Computed values

Within r2SCAN meta-GGA, a substitutional N impurity at the O site (NO) (next to 3 Bi) in Bi4MgO8 (P-1, #2) (site fraction 1/16) is found to have a substitution energy of 4.4 eV.
Within HSE06 hybrid DFT, a substitutional Sn impurity at the Ga site (SnGa) in GaZnCu2Y4 (R-3m, #166) (site fraction 1/4) is found to have a substitution energy of -0.4 eV.
Within r2SCAN meta-GGA, the (11-20) face of LuKO2 (R-3m, #166) (d_slab = 8.4 Å) is found to have a surface energy of 1.3 J/m2.
Sc2AsSe (R-3m, #166) was studied in SevenNet-0 (machine-learned potential), where its volume equals 21 Å³/atom.
FeMoV2 (Pmma, #51) was studied in GGA-PBEsol, where its net moment equals 0.1 μB/atom.
Ni substituting for Cu in Ti4Cu2O (Fd-3m) (1 in 8) was studied in GGA-PBEsol, where its substitution energy equals -0.7 eV.
The (101) surface of NbAu4 (I4/mmm) (8.6 Å film) was studied in GGA-PBEsol, where its work function equals 4.9 eV.
Experimentally, LaSe2 (P21/c) has a band gap of 1.06 eV (film, optical transmission). Within HSE06 hybrid DFT, a substitutional I impurity at the Se site (ISe) (4-fold site) in lanthanum diselenide (C2/m, #12) (site fraction 1/20) is found to have a calculated widest gap near the Fermi level of 0.966 eV and a calculated gap between filled and empty levels of 0.000 eV.
A neutral Ga antisite on the In site (GaIn) (site 2 of 2) in ordered In0.375Ga0.625As (Fmm2, #42) (32-atom supercell, referenced to the pure elements) was studied in SevenNet-l3i5 (machine-learned potential), where its defect formation energy equals -0.2 eV.
A substitutional O impurity at the S site (OS) (site 4 of 4) in MnY2S4 (Cmc2_1, #36) (site fraction 1/16) was studied in r2SCAN meta-GGA (remark: not the ground state; doubtful: the result may have an error that comes from the set-up or the analysis), where its mean distance from the doped site to its 4 nearest neighbours equals 2.432 Å.
Within HSE06 hybrid DFT, a neutral Zr-site vacancy (VZr) in ordered Hf0.5Zr0.5Zn2 (F-43m, #216) (24-atom supercell, referenced to the pure elements) (remark: doubtful: it includes the strain energy of another functional's geometry) is found to have a defect formation energy of 1.5 eV.
Within GGA-PBEsol, a substitutional Hg impurity at the Cu site (HgCu) in Cu2CaO4 (Pmna, #53) (site fraction 1/8) is found to have a net spin moment of the cell of 1 μB and a largest spin moment on one atom of 0.172 μB.
A substitutional Fe impurity at the Sn site (FeSn) in strontium orthostannate (P4_2/ncm, #138) (site fraction 1/4) was studied in HSE06 hybrid DFT, where its lattice constant a equals 5.722 Å, its lattice constant c equals 12.36 Å, its mean distance from the doped site to its 6 nearest neighbours equals 1.949 Å and its change in volume per atom equals -2.554 %.
Within mBEEF, a sheet of ordered ReS0.5Se0.5Te (P-1, #2) (1-layer-thick film) (remark: doubtful: it includes the strain energy of another functional's geometry) is found to have an energy of formation of -0.3 eV/atom.
The (100) face of HgC4N2H4Br2 (C2/m, #12) (d_slab = 6.0 Å) was studied in GGA-PBEsol, where its electron affinity equals 4.0 eV.
Zn substituting for Al (3-fold site) in LaRhAl5 (P4/mmm) (1 in 20) was studied in r2SCAN meta-GGA, where its substitution energy equals 0.5 eV.